Computed values

Crystal, Symmetry, Case, Theory, Calculated band gap [eV], expt.
(110)-oriented rock-salt KH surface, -, t_film = 4.0 Å, LAK, 3.0, -
(010)-oriented ordered Zr0.5Ti0.5O2 surface, P2_1/m, t_film = 5.8 Å, HSEsol, 5.7, "bulk Zr0.5Ti0.5O2 (alloy, Pbcn): band gap = 3.65 eV (diffuse reflectance at room temperature)"
ordered Ga0.75Al0.25N, P3m1, -, DFT (PBE), 2.1, "Ga0.75Al0.25N (alloy): optical gap = 4.2 eV (film, nanostructure, 10 K, approximate absorption edge, waveguide layer in GaN quantum dot heterostructure, photoluminescence excitation)"
TaCrC2, P-6, -, LDA (VWN), 0.0, -
ZrB2, -, "(11-20)-oriented film, ca. 9 Å thick", DFT (PBE), 0.0, -
InGaPSb, R3m, "(11-20) surface, 6.4 Å film", HSE06+D3(BJ), 0.8, -
In2PAs, R3m, -, r2SCAN meta-GGA, 0.3, -
(100)-oriented BiBaO2Cl surface, Cmcm, t_film = 5.8 Å, DFT (PBE), 2.5, "bulk BiBaO2Cl (Cmcm): band gap = 3.71 eV (powder, UV-vis diffuse reflectance)"
InGa2SbAs2, P3m1, "(11-20) surface, 6.4 Å film", PBE+D3, 0.4, -
(11-20)-oriented Zn2HgCdS4 surface, P3m1, t_film = 8.0 Å, HSE06@PBE, 2.6, -
diamond cubic Si, Fd-3m, "(001) surface, 6.8 Å film, hydrogen-capped", DFT (PBE), 1.7, "bulk Si (diamond cubic, Fd-3m): band gap = 1.12 eV (300 K, absorptance spectroscopy with Tauc analysis)"
InGaAl2N4, I-4, "(100) surface, 9.0 Å film", PBE0@PBE, 2.2, -